* Ge0.881Si0.119O2 (P42/mnm), random alloy: HSE06 hybrid DFT calculated band gap with spin-orbit coupling 4.04 eV, calculated gap bowing 1.59 eV
* C4H6CdN8S2 (P21/c): r²SCAN+rVV10 volume 11 Å³/atom; vs experiment: volume 11.40 Å³/atom (295 K, diffraction)
* (001) thorium heptaphosphide surface (P212121), outermost layer P, subsurface P and P: r2SCAN meta-GGA surface energy 0.7 J/m2
* (10-11) Y2CSe surface (R-3m), outermost layer half a plane of Se, subsurface Y: r2SCAN meta-GGA surface energy 1.3 J/m2